Simulation summary

CuCdS2 (C2/m) by WC -> lowest zone-center optical phonon frequency (negative if imaginary) 59.59 cm^-1
Ba2ZrTiO6 (P4/mmm) by DFT-PBEsol -> lowest zone-center optical phonon frequency (negative if imaginary) -274.7 cm^-1
BN (F-43m), -1.6% biaxial strain in the (001) plane by DFT-PBE -> lowest zone-center optical phonon frequency (negative if imaginary) 1050 cm^-1, average ε_∞ 4.584 [measured: unstrained BN (F-43m): electronic permittivity = 4.5]
BiPd2SbY2 (No. 160) by PET-OMat-S (machine-learned potential) -> lowest zone-center optical phonon frequency (negative if imaginary) 68.47 cm^-1
Pt2S8SnTi (No. 12) by GFN1-xTB (tight binding) (remark: doubtful: it relaxed to a cell whose proportions differ from the given one's by over 8%) -> lowest zone-center optical phonon frequency (negative if imaginary) -112.1 cm^-1
C2Fe3 (No. 62) by MACE-MPA-0 (machine-learned potential) -> lowest zone-center optical phonon frequency (negative if imaginary) 50.44 cm^-1
O6ScSr2Ta (No. 15) by DFT-PBEsol -> lowest zone-center optical phonon frequency (negative if imaginary) -63.37 cm^-1
NiSi4Zr3 (No. 6) by MACE-MPA-0 (machine-learned potential) -> lowest zone-center optical phonon frequency (negative if imaginary) 99.10 cm^-1
Fe4Mn3Ni (No. 12) by MEAM (force field) -> lowest zone-center optical phonon frequency (negative if imaginary) 63.11 cm^-1
BaNa2S2 (No. 164) by DFT-PBEsol -> lowest zone-center optical phonon frequency (negative if imaginary) 103.0 cm^-1, average ε_∞ 4.175, long-wavelength index of refraction (isotropic average) 2.043, birefringence Δn (n_e − n_o) -0.057
half-Heusler PdSbSc (No. 216), +0.75% isotropic strain within the (110) plane by SevenNet-l3i5+D3(BJ) (machine-learned potential) -> lowest zone-center optical phonon frequency (negative if imaginary) 168.6 cm^-1
Al2NP (No. 156), -1% isotropic strain within the (0001) plane by DFT-PBEsol -> lowest zone-center optical phonon frequency (negative if imaginary) 141.4 cm^-1
MgTiO3 (Pm-3m) by SevenNet-l3i5+D3(BJ) (machine-learned potential) -> lowest zone-center optical phonon frequency (negative if imaginary) -281.7 cm^-1
Hg3Zn3S5Se (P3m1) by PET-OMat-S (machine-learned potential) -> lowest zone-center optical phonon frequency (negative if imaginary) 22.09 cm^-1
BAlN2 (C2) by DFT-PBEsol -> lowest zone-center optical phonon frequency (negative if imaginary) 119.4 cm^-1, average ε_∞ 5.016, long-wavelength index of refraction (isotropic average) 2.240
NiSiTa (No. 216) by MACE-MPA-0 (machine-learned potential) -> lowest zone-center optical phonon frequency (negative if imaginary) 189.8 cm^-1
CdCuO4Zn2 (No. 6) by MACE-MPA-0 (machine-learned potential) -> lowest zone-center optical phonon frequency (negative if imaginary) 62.00 cm^-1
FeNNa (No. 186), -0.5% isotropic strain within the (10-10) plane by DFT-PBE -> lowest zone-center optical phonon frequency (negative if imaginary) 54.49 cm^-1
CuGaSi (No. 129) by DFT (LDA) -> lowest zone-center optical phonon frequency (negative if imaginary) -35.88 cm^-1
Cu5Ni3 (No. 8) by EAM (force field) -> lowest zone-center optical phonon frequency (negative if imaginary) 110.4 cm^-1
GeSi7 (Pm) by DFT-PBEsol -> lowest zone-center optical phonon frequency (negative if imaginary) 80.46 cm^-1
KO6ScTi2 (No. 38) by SevenNet-0 (machine-learned potential) -> lowest zone-center optical phonon frequency (negative if imaginary) -94.82 cm^-1
ordered In0.2Ga0.8P (No. 160) by PET-OMat-S (machine-learned potential) -> lowest zone-center optical phonon frequency (negative if imaginary) 46.85 cm^-1
CVW (No. 156) by SevenNet-l3i5 (machine-learned potential) -> lowest zone-center optical phonon frequency (negative if imaginary) 164.9 cm^-1